Calculated properties

We ran PW91 on TaNb2C3 (space group Immm) (-1% (001) biaxial strain) and found that its cell volume per atom is 11.1 A^3/atom. We ran optB88-vdW on Ga4Se3S (space group P3m1) and found that its cell volume per atom is 25.1 A^3/atom. We ran PBE on MoTiSi2 (space group R-3m) and found that its formation energy is -0.13 eV per atom. When HfNb2N3 (space group I4/mmm) is calculated with PBEsol, the electronic DOS in a window of about ±0.2 eV centered on the Fermi energy is 0.412 states/eV per atom. We ran PBE on Au and found that its electronic DOS in a window of about ±0.2 eV centered on the Fermi energy is 0.283 states/eV per atom, its mean magnitude of the group velocity on the Fermi surface is 13.66 10⁵ m/s, its shear modulus (VRH average) is 33.87 GPa, its VRH Young's modulus is 95.19 GPa, its elastic stiffness coefficient c11 is 187.7 GPa and its elastic stiffness coefficient c12 is 157.1 GPa. When Au (Fm-3m) is measured, the shear modulus is 28.5 GPa (polycrystal, hard-drawn), the Young's modulus is 79 GPa (fcc), the C11 is 187 GPa (single crystal, 298 K) and the C12 is 163 GPa (single crystal, 300 K). We ran PET-OMat-S (machine-learned potential) on ZrTaCN (space group R3m) (+4.5% (0001) biaxial strain) and found that its strain-induced change in total energy is 65.97 meV atom⁻¹ and its mean biaxial stress (tension positive) is 19.19 GPa. When InPtZn (space group Imma) (-2.4% uniaxial strain along [001]) is calculated with LDA (VWN), the electronic DOS in a window of about ±0.2 eV centered on the Fermi energy is 0.331 states/eV per atom. When NiCo2AgAl2 (space group P-4m2) is calculated with LDA (remark: doubtful: it includes the strain energy of another functional's geometry), the formation energy is 0.39 eV per atom. We ran SevenNet-0 (machine-learned potential) on ZnSiO3 (space group Ibam) (initial symmetry C2/c) and found that its Debye temperature ΘD from the average sound velocity is 410.6 K. When Fe2Pt3Ni3 (space group Pmmm) is calculated with PET-OMat-S (machine-learned potential), the softest optical mode frequency at q = 0 (negative if unstable) is 92.69 cm^-1. We ran rev-vdW-DF2 on TaWCr2P4 (space group Amm2) (at p = 6 GPa) and found that its cell volume per atom is 13.4 A^3/atom. When a sheet of GeSe is calculated with WC, the average in-plane Young's modulus of the sheet is 46.57 N/m.